Q: What does HISS give for Pt5S in C2/m?
A: The V/N is 15.3 A^3/atom.

Task: estimate the HISS result for RbNaIrF6 in P312.
Answer: V/N 18.7 A^3/atom

Task: estimate the SevenNet-l3i5 (machine-learned potential) result for HgMg7S6Se2 in P3m1.
Answer: V/N 24.5 A^3/atom

Task: estimate the r2SCAN+D3(BJ) result for SnS2 in R-3m (+2.4% uniaxial strain along [1-100]).
Answer: V/N 23.4 A^3/atom

Q: What does DFT-PBEsol give for Sr2BaBN3 in P4/mmm?
A: The V/N is 18.6 A^3/atom.

Task: estimate the rigid-ion Morse (force field) result for LiNbO3-type ZnGeO3 in R3c (-1.6% biaxial strain in the (11-20) plane).
Answer: V/N 9.3 A^3/atom

Task: estimate the PET-OMat-S (machine-learned potential) result for SrLa2Te2F4 in I4/mmm (-1% uniaxial strain along [001]).
Answer: V/N 21.4 A^3/atom

Task: estimate the LAK result for HfTaSi2C4 in P3m1.
Answer: V/N 12.9 A^3/atom

Q: What does DFT-PBEsol give for Co2PtNiSi2 in P-4m2?
A: The V/N is 12.7 A^3/atom.

Task: estimate the DFT-PBEsol result for Cu2HgGeSe2Te2 in Amm2 (+3.6% uniaxial strain along [100]).
Answer: V/N 25.6 A^3/atom

Q: What does r2SCAN+rVV10 give for CuPbMg2O4 in Pmm2?
A: The V/N is 14.9 A^3/atom.

Q: What does SCAN give for PbZn4Te5 in I4/mmm?
A: The V/N is 25.5 A^3/atom.

Q: What does MACE-MPA-0 (machine-learned potential) give for Ru4CuAl3 in P4/mmm?
A: The V/N is 13.5 A^3/atom.

Task: estimate the SevenNet-0 (machine-learned potential) result for alpha-Mn2O3 in Ia-3.
Answer: V/N 11.1 A^3/atom
As measured, Mn2O3 (Ia-3) has a volume of 10.48 Å³/atom (diffraction).

Q: What does DFT-HSE06 give for MgZn2O3 in P-3m1 (+1.6% biaxial strain in the (0001) plane)?
A: The V/N is 9.9 A^3/atom.

Q: What does MACE-MPA-0 (machine-learned potential) give for AgCu2I4 in P-42m (+2% biaxial strain in the (110) plane)?
A: The V/N is 34.6 A^3/atom.